First-principles data

magnesia (space group #225) | QSGW | computed band gap Eg: 9.73 eV; vs measured: band gap 7.5 eV (rocksalt, direct)
Cu2MgNa2Te4Zn (space group #11) | HSE06 with spin-orbit coupling | computed band gap Eg: 1.18 eV
O8TeWZr (space group #3) | HSE06 | computed band gap Eg: 4.43 eV
aluminium arsenate (space group #20) | HSE06 | computed band gap Eg: 6.23 eV
AsNaO4Sr2 (space group #31) | r2SCAN | computed band gap Eg: 3.86 eV
V3W13SnBi (space group I4mm) | r2SCAN | computed band gap Eg: 0.00 eV
Ba2CuGaS4 (space group #82) | HSE06 | computed band gap Eg: 2.53 eV
As8BiP23Sn16Zn16 (space group #3) | r²SCANh | computed band gap Eg: 1.35 eV
S8SnZr4 (space group #166) | r2SCAN | computed band gap Eg: 0.00 eV
BF8KMg2 (space group #11) | HSE06 | computed band gap Eg: 8.97 eV
CMgSc2 (space group #166) | r2SCAN | computed band gap Eg: 0.00 eV
zinc silicon diarsenide (space group #112) | G0W0 with spin-orbit coupling | computed band gap Eg: 1.01 eV; vs measured: ZnSiAs2 (I-42d): band gap 1.7 eV
K5Pd7Sc5Te19 (space group #156) | PBEsol | computed band gap Eg: 0.00 eV
FeO6TiY2 (space group #14) | HSE06 | computed band gap Eg: 2.46 eV
cubic BaSnO3 (space group Pm-3m) | DD-r²SCANH with spin-orbit coupling | computed band gap Eg: 3.56 eV; vs measured: band gap 3.1 eV (perovskite)
Ba2CoN3Na (space group #11) | r2SCAN | computed band gap Eg: 0.00 eV
ZnV2O6 (space group Pbcn) | HSE06 | computed band gap Eg: 3.51 eV; vs measured: ZnV2O6 (C2/m): band gap 2.09 eV (powder, diffuse reflectance)
Ag4Co3ReTe16 (space group #2) | r²SCAN+rVV10 | computed band gap Eg: 0.00 eV
trigonal GST147 | HSE06 | computed band gap Eg: 0.55 eV; vs measured: GeSb4Te7 (amorphous): optical gap 0.5 eV (film, optical transmission)
Cl5CuNd6O13W2 (space group #2) | r²SCAN+rVV10 (remark: 4f levels left out) | computed band gap Eg: 1.99 eV
La12Ni16Sb3Sn29Sr4 (space group #35) | r2SCAN | computed band gap Eg: 0.00 eV
G-phase Mn6Ni16Si7 | r2SCAN | computed band gap Eg: 0.00 eV
HgZn37MnPtTe40 (space group Pm) | HSE06 | computed band gap Eg: 0.00 eV
CsLa2PS2 (space group #164) | r²SCAN+rVV10 | computed band gap Eg: 1.40 eV
Hf2WC3 (space group C2/m) | r2SCAN | computed band gap Eg: 0.00 eV
IrMnTe4 (space group #164) | PBEsol | computed band gap Eg: 0.00 eV
copper(I) perrhenate (space group #227) | r²SCAN+U+rVV10 | computed band gap Eg: 2.57 eV
GeMo2Nb2S8 (space group #64), start: r²SCAN | GW (G0W0 from r²SCAN) | computed band gap Eg: 0.98 eV
Ge2RuS14Sm6 (space group #143) | HSE06 (remark: 4f levels left out) | computed band gap Eg: 2.22 eV
LiNbO3-type zinc tin trioxide (space group #161) | HSE06 | computed band gap Eg: 3.20 eV; vs measured: band gap 3.4 eV
Be2CaCdF8 (space group #82) | HSE06 | computed band gap Eg: 8.00 eV
Na21Sr2O(CN2)11(NH2) (space group Cm) | HSE06 | computed band gap Eg: 4.18 eV